In experiments on unstrained CuBr (F-43m), the optical gap is 2.97 eV (the lowest exciton, extrapolated to 0 K). According to PBEsol, gamma-copper(I) bromide (F-43m) (+2% equibiaxial strain in (111), other strain components zero) has a calculated smallest direct gap of 0.344 eV. At the PET-OMat-S (machine-learned potential) level, AgAuPd2In8 (P422) shows an elastic constant C44 of 11.10 GPa, a Poisson's ratio (Hill average) of 0.392, a longitudinal speed of sound in a polycrystal of 2.922 km/s, a transverse speed of sound in a polycrystal of 1.234 km/s and an elastic Debye temperature of 148.0 K. At the PBE level, HfSiC2 (P3m1) (-0.5% (11-20) biaxial strain) shows a lowest optical phonon at the zone centre (negative if imaginary) of 31.54 cm⁻¹. Experiment gives BaAl4 (I4/mmm) at ambient pressure a density of 3.54 g/cm³ (X-ray density). Experiment gives BaAl4 (body-centred tetragonal, I4/mmm) at ambient pressure a = 4.54, c = 11.16 Å. According to PBEsol, BaAl4 (I4/mmm) (at 2 GPa) has a lattice constant a of 4.468 Å, a lattice constant c of 11.15 Å, a density of 3.657 g/cm³, a mean distance to the nearest neighbour of 2.807 Å, a shortest distance from Al to its first shell of neighbours of 2.630 Å and a longest distance from Al to its first shell of neighbours of 2.676 Å. At the LDA level, Na3AlP2 (C2/c) (-1.5% (001) biaxial strain) shows a calculated smallest direct gap of 1.567 eV. According to SCAN, Al4AsSb3 (Amm2) has a volume of 27.7 Å³/atom. At the PET-OMAD-S (machine-learned potential) level, Ga7BN8 (Pm) shows an energy of formation of -0.62 eV/atom. According to PBEsol, FeCoP (Pnma) has a density of states within about 0.4 eV of the Fermi level of 0.680 states/eV per atom, a spin polarisation near the Fermi level of -50.51 % and a largest spin moment on one atom of 1.648 μB. According to PBEsol, IrPtNiAl3 (P4mm) has an energy of formation of -0.83 eV/atom. According to r2SCAN, Al3GaSe6 (R3) has a mean electron mass of 0.11 m_e. Experiment gives BP (F-43m) a band gap of 2.0 eV (adamantine, 300 K). According to GW (G₀W₀@PBEsol), cubic boron phosphide has a calculated band gap of 1.93 eV. At the SCAN level, Hg6PBi (P-6m2) shows a density of states within about 0.2 eV of the Fermi level of 0.474 states/eV per atom. According to MACE-MPA-0 (machine-learned potential), CrFeNiCu (P4mm) has an energy of formation of 0.15 eV/atom. According to r2SCAN+rVV10, CuIn (R-3m) has a density of states within about 0.2 eV of the Fermi level of 0.379 states/eV per atom. According to PBEsol, a sheet of WMoTe4 (-1% uniaxial strain along a shortest lattice vector) has a work function of 4.41 eV. According to HSE06, Ag2Ga2SSe3 (P3m1) has a calculated band gap of 0.00 eV. According to PBE, AlYO3 (P3m1) (+1% biaxial strain in the (0001) plane) has an energy relative to the unstrained cell of 2.150 meV/atom and a mean in-plane stress, positive in tension of 2.735 GPa. At the PET-OMAD-S (machine-learned potential) level, ZrTiN2 (P4/mmm) (remark: without LO-TO splitting) shows a top optical phonon of 578 cm-1. When BN (cubic, F-43m) is measured, the shear modulus is 405 GPa (polycrystal, 298 K). When BN (phase not stated) is measured, the Young's modulus is 85.5 GPa (ceramic, 298 K, parallel to grain). At the PBEsol level, w-BN (P63mc) shows a shear modulus (Hill average) of 389.5 GPa, a Young's modulus (Hill average) of 875.0 GPa, an elastic constant C11 of 951.0 GPa, an elastic constant C12 of 139.8 GPa and an elastic constant C13 of 62.17 GPa. At the rSCAN level, Rb2ZnPtCl6 (P-3m1) (remark: doubtful: a missing or small moment may come from starting with too little spin, or none) shows a density of states within about 0.2 eV of the Fermi level of 0.767 states/eV per atom. At the GFN1-xTB (tight binding) level, Pb4TeSe3 (Pm-3m) shows a volume of 27.2 Å³/atom. As measured, unstrained ZnS (phase not stated) has an electronic permittivity of 5.2. At the PBEsol level, hexagonal zinc sulfide (-2.4% equibiaxial strain in (0001), other strain components zero) shows a lowest optical phonon at the zone centre (negative if imaginary) of 65.05 cm⁻¹ and a mean electronic relative permittivity of 6.011. Measurements on InSb (F-43m) find a shear modulus of 24.2 GPa (zincblende, isotropic polycrystal average), a Young's modulus of 61.9 GPa (zincblende, isotropic polycrystal average), a C11 of 66.69 GPa (300 K, ultrasound), a C12 of 36.7 GPa (single crystal, 298 K, adiabatic), a C44 of 30.2 GPa (ZnS type, single crystal, adiabatic) and a Poisson's ratio of 0.298 (isotropic average of measured elastic constants). At the vdW-DF2 level, zinc-blende InSb (F-43m) shows a shear modulus (Hill average) of 14.44 GPa, a Young's modulus (Hill average) of 36.62 GPa, an elastic constant C11 of 39.31 GPa, an elastic constant C12 of 19.86 GPa, an elastic constant C44 of 18.81 GPa and a Poisson's ratio (Hill average) of 0.268. At the LDA level, ZrTaS3Te (P3m1) (remark: doubtful: it includes the strain energy of another functional's geometry) shows an energy of formation of -1.15 eV/atom. At the LDA level, copper(I) iodide (P3m1) shows an energy relative to the R3m structure of -44.01 meV/atom. According to PET-OMat-S (machine-learned potential), CSi5 (I-4m2) (remark: without LO-TO splitting) has a top optical phonon of 593 cm-1. According to r2SCANh+D4, Al3P2As (Imm2) has a calculated smallest direct gap of 2.405 eV. At the WC level, Ta3NbC4 (C2/m) shows a calculated band gap of 0.00 eV. At the AM05 level, BeCo2O3 (Imm2) (-3% (001) biaxial strain) shows a largest spin moment on one atom of 2.126 μB. According to MACE-MPA-0 (machine-learned potential), ZrTa3Nb4N8 (P3m1) has a volume of 11.0 Å³/atom. According to r2SCAN+rVV10+SOC, SnZnSe2 (P-6m2) has a calculated smallest direct gap of 0.658 eV. According to MACE-MPA-0 (machine-learned potential), Hf4TaC5 (I4/mmm) (remark: without LO-TO splitting) has a top optical phonon of 639 cm-1.